Simulation summary

An In substitutional on Al (InAl) (site 1 of 4) in Al4GaP5 (Cm) (1 in 12) was studied in PBE, where its substitution energy equals 0.90 eV. Within LDA, HfZrSe2Te2 (P2/m) is found to have a density of states within about 0.2 eV of the Fermi energy of 0.177 states/eV per atom. ZnCd2Te3(11-20) surface (P3m1) (4.6 Å film) was studied in HSE06@PBE, where its VBM depth below vacuum equals 5.90 eV. WZrC2(11-20) surface (P-6m2) (4.6 Å film) was studied in LDA, where its work function φ equals 3.61 eV. cubic zinc sulphide(110) surface (17.0 Å film) was studied in LDA, where its conduction band minimum below the vacuum level equals 3.91 eV. Experiment gives it an electron affinity of 3.8 eV ((110) face, photoemission ionisation energy minus band gap). Within PBEsol, TiZrSi4(010) surface (Amm2) (5.4 Å film) is found to have a density of states within about 0.2 eV of the Fermi energy of 0.811 states/eV per atom. Within PET-MAD-S 1.6 (machine-learned potential), the (11-20) surface of SrLa (P-6m2) (9.6 Å film) is found to have a γ_surf of 0.57 J/m2. InAgYNa (P4mm) was studied in PBE, where its lowest zone-center optical phonon frequency (negative if imaginary) equals 74.92 cm^-1. Within PBE+U, Cr2NiMgO8 (C2/m) (remark: doubtful: it includes the strain energy of another functional's geometry) is found to have an E_mix (ref. MgCrO4 and NiCrO4, both Cmcm) of -0.120 meV atom⁻¹. Within PBE+D4, a (11-20) thin film of In2PSb (about 9 Å thick ({110} on the underlying cubic axes), with As for the outermost Sb) (remark: doubtful: the smearing may have much effect on the result) is found to have a calculated minimum vertical band gap of 0.843 eV. Hf2CN (P4/mmm) was studied in PBE, where its V/N equals 12.2 Å3/atom. A neutral Cu-on-Al antisite in AgCuAl2O4 (P-6m2) (32-atom cell) was studied in PBE (remark: doubtful: the moment doesn't fit the electron count, so bands are partly filled on this k-mesh), where its net spin magnetization integrated over the cell equals 1.627 Bohr magnetons and its maximum local spin moment equals 0.771 Bohr magnetons. Ga3Pt2(0001) surface (P-3m1) (5.2 Å film) was studied in PBEsol, where its avg. NN distance r_NN equals 2.577 angstrom, its film thickness t from the outermost nuclear positions equals 3.434 angstrom and its separation of the closest pair of atoms equals 2.558 angstrom. A (001) thin film of titanium disilicide (TiSi2) (about 8 Å thick, with Nb for the outermost Ti) was studied in PBE, where its calculated E_gap equals 0.00 eV. Within PBE, an O substitutional on N (ON) (site 4 of 4) in Al5ScN6 (R3) (1 in 12) (remark: doubtful: the moment doesn't fit the electron count, so bands are partly filled on this k-mesh) is found to have a net spin magnetization integrated over the cell of 0.875 Bohr magnetons and a maximum local spin moment of 0.109 Bohr magnetons. MoSiC2(11-20) surface (P3m1) (9.3 Å film) was studied in LDA, where its work function φ equals 4.83 eV. A two-dimensional crystal of PdPtSe2S2 (Pc) (1 layer) was studied in HSE06@PBE (remark: doubtful), where its conduction band minimum below the vacuum level equals 4.17 eV. rock-salt CaTe (Fm-3m) was studied in PBE, where its lattice parameter a equals 6.393 angstrom. Experimentally, CaTe (Fm-3m) has a = 6.345 Å (rocksalt). A neutral Sb-site vacancy (VSb) (site 2 of 4) in a sheet of Ge2Sb4Se3Te5 (28-atom cell) was studied in PBEsol (remark: doubtful), where its work function φ equals 5.64 eV. Hf substituting for Nb in TaNbC2 (P4/mmm) (1 in 8) was studied in PBEsol, where its substitution energy equals -0.93 eV. Ru2ThGe2(100) surface (I4/mmm) (8.5 Å film) was studied in r2SCAN, where its avg. NN distance r_NN equals 2.547 angstrom, its film thickness t from the outermost nuclear positions equals 6.735 angstrom and its separation of the closest pair of atoms equals 2.377 angstrom. beta-CoGa was studied in PET-OMat-S (machine-learned potential), where its V/N equals 12.0 Å3/atom. Experimentally, it has a volume of 11.98 Å³/atom (diffraction). Al4Mg(010) surface (P-1) (9.4 Å film) was studied in PBEsol, where its avg. NN distance r_NN equals 2.751 angstrom, its film thickness t from the outermost nuclear positions equals 8.300 angstrom and its separation of the closest pair of atoms equals 2.709 angstrom. MoTiS4 (P-6m2) was studied in LDA (remark: doubtful: it includes the strain energy of another functional's geometry), where its formation enthalpy equals -1.19 eV atom⁻¹. Within PBE+D3(BJ), neutral interstitial W (W_i) in ZrWS4 (P-6m2) (24-atom cell) is found to have a density of states within about 0.4 eV of the Fermi energy of 0.295 states/eV per atom. Within PBEsol, Al2AsBi (P3m1) is found to have a lattice parameter a of 4.233 angstrom, a c lattice constant of 6.996 angstrom, a crystal density of 5.167 g/cm³, an avg. NN distance r_NN of 2.542 angstrom and a separation of the closest pair of atoms of 2.478 angstrom. Within PBE+D3(BJ), a Te substitutional on Br (TeBr) (site 2 of 2) in SnCs2Br3I3 (Fmm2) (1 in 12) is found to have a net spin magnetization integrated over the cell of 1 Bohr magnetons and a maximum local spin moment of 0.678 Bohr magnetons. Within r2SCAN, a Cd substitutional on In (CdIn) in Ga2InPAs2 (P3m1) (1 in 4) is found to have a lattice parameter a of 4.025 angstrom, a c lattice constant of 10.09 angstrom, an average of the 4 shortest interatomic distances from the doping site of 2.564 angstrom and a change in cell volume per atom of -0.707 %. Within SevenNet-l3i5 (machine-learned potential), PbSn3Se2Te2 (I4/mmm) is found to have an isotropic shear modulus μ (Hill approximation) of 20.72 GPa, a VRH Young's modulus of 53.05 GPa, a highest Γ-point phonon frequency of the simulation cell of 109.8 cm^-1, a Poisson's ratio from the Hill-averaged bulk and shear moduli of 0.280, a polycrystalline P-wave velocity of 3.216 km/s and a polycrystalline shear wave velocity of 1.777 km/s. sodium tantalate (NaTaO3) (R-3) was studied in r²SCAN+D3(BJ), where its isotropic shear modulus μ (Hill approximation) equals 46.89 GPa, its VRH Young's modulus equals 120.7 GPa, its elastic stiffness coefficient c11 equals 236.7 GPa, its elastic stiffness coefficient c12 equals 115.6 GPa, its elastic stiffness coefficient c13 equals 35.57 GPa and its elastic stiffness coefficient c33 equals 106.3 GPa. The (010) surface of In2AlGaP4 (Cm) (6.1 Å film) was studied in PBE0@PBE, where its conduction band minimum below the vacuum level equals 4.23 eV. A neutral F-site vacancy (VF) (site 4 of 4) in a sheet of Sn2PbBaF8 (24-atom cell, from the pure elements) was studied in PBE, where its energy of formation equals 5.01 eV.